Within PET-OMat-S (machine-learned potential), Mg2SnGeO6 (space group R3) (+2.25% shear strain between [1-100] and [0001]) is found to have an energy relative to the unstrained cell of 1.145 meV/atom and a shear stress of 1.482 GPa.

Within r2SCAN meta-GGA, Ag1 Au1 In8 Pd2 (space group P422) is found to have a calculated band gap of 0.00 eV.

2H-Si0.5Ge0.5 ((0001) in-plane biaxial strain of +3%, no out-of-plane cell relaxation) was studied in GFN1-xTB (tight binding), where its calculated smallest direct gap equals 0.564 eV.

NiAuSi4 (space group P4/mmm) (at 1.5 GPa) was studied in PET-OMat-S (machine-learned potential), where its volume equals 15.8 Å³/atom.

Ba3 Hf2 O9 Zr1 (space group P4/mmm) was studied in DFT (PBEsol), where its mean electron effective mass equals 0.49 m_e.

ordered Ga0.8Al0.2P (space group Cm) was studied in DFT (PBEsol), where its hole mass (harmonic mean over directions) equals 0.215 m_e.

Ce1 Dy1 Fe2 Si2 (space group P4mm) ((001) in-plane biaxial strain of +1%, no out-of-plane cell relaxation) was studied in PET-OMat-S (machine-learned potential), where its energy relative to the unstrained cell equals 2.802 meV/atom and its mean in-plane stress, positive in tension equals 2.452 GPa.

ordered Sn0.5Ge0.25Si0.25 (space group P-4m2) was studied in GFN1-xTB (tight binding), where its shear modulus (Hill average) equals 15.83 GPa, its Young's modulus (Hill average) equals 43.96 GPa, its elastic constant C11 equals 82.78 GPa, its elastic constant C12 equals 60.32 GPa, its elastic constant C13 equals 55.31 GPa and its elastic constant C33 equals 84.05 GPa.

O6 Pb2 Ti1 V1 (space group Pmm2) was studied in DFT-LDA, where its calculated band gap equals 0.00 eV.

Within DFT (PBE), ScBSb2 (space group P3m1) is found to have a density of states at the Fermi level of 0.831 states/eV per atom and a mean Fermi velocity of 2.374 10⁵ m/s.

K1 Nb1 O6 Sb1 Sr1 (space group F-43m) was studied in MACE-MPA-0 (machine-learned potential), where its formation energy equals -2.33 eV/atom.

Within DFT (PBE), Ba1 O6 Pb1 Sr1 Ti1 (space group F-43m) is found to have a calculated smallest direct gap of 1.862 eV.

Within TPSS, In1 N6 Sc5 (space group P-6m2) is found to have a hole mass (harmonic mean over directions) of 0.301 m_e.

monoclinic sodium hexafluoroscandate (-2% (001) biaxial strain) was studied in DFT (PBEsol), where its lattice constant a equals 5.461 Å, its lattice constant b equals 5.696 Å, its lattice constant c equals 9.856 Å, its density equals 2.951 g/cm³, its mean distance to the nearest neighbour equals 2.078 Å and its shortest distance from Sc to its first shell of neighbours equals 1.997 Å. Measurements on Na3ScF6 (P21/c) find a = 5.602 Å (diffraction, on the paper's own axes). Measurements on unstrained Na3ScF6 (β, P21/c) find a density of 2.87 g/cm³ (X-ray density, X-ray diffraction).

Within PBE0, Tl2LiInCl6 (space group P-3m1) is found to have a calculated band gap of 5.65 eV.

silver arsenide (Ag3As) (space group Pmm2) was studied in PET-MAD-S 1.6 (machine-learned potential), where its volume equals 17.7 Å³/atom.

perovskite yttrium scandate was studied in DFT (PBE), where its volume equals 12.5 Å³/atom.

La4Zr3O12 (space group R-3) was studied in DFT (PBEsol), where its density equals 6.606 g/cm³, its mean distance to the nearest neighbour equals 2.139 Å, its lattice constant a equals 5.805 Å, its lattice constant c equals 26.39 Å and its mean distance from the Zr site to its 6 nearest neighbours equals 2.100 Å.

Al1 Ga2 N3 (space group Cm) (+1.5% (001) biaxial strain) was studied in DFT (PBE), where its volume equals 11.6 Å³/atom.

YAlGa2N4 (space group I-4) was studied in mBJ, where its mean electron effective mass equals 0.32 m_e.

Within r2SCAN meta-GGA, Cd3 Mg1 Te5 Zn1 (space group Cm) (+1% (001) biaxial strain) is found to have a longest distance from Mg to its first shell of neighbours of 2.808 Å and a strain normal to the (001) plane of -1.100 %.

Within HSE06@PBE, β-tridymite silica is found to have a calculated smallest direct gap of 7.170 eV. When SiO2 (P42/mnm) is measured, the optical gap is 8.75 eV (single crystal, 290 K, optical absorption threshold).

Within DFT (PBE), La5 O9 Y1 (space group R3) (+1.2% (0001) biaxial strain) is found to have a volume of 16.3 Å³/atom.

NbWMo2Se8 (space group P3m1) was studied in PBE+D3(BJ), where its density of states within about 0.4 eV of the Fermi level equals 0.217 states/eV per atom.